Computed values

## cuprostibite (Cu2Sb)
DFT-r2SCAN results
atomic volume: 16.1 Å^3/atom
experimental value: volume 16.28 Å³/atom (diffraction)

## Au5In [No. 155]
r2SCAN+rVV10 results
atomic volume: 17.8 Å^3/atom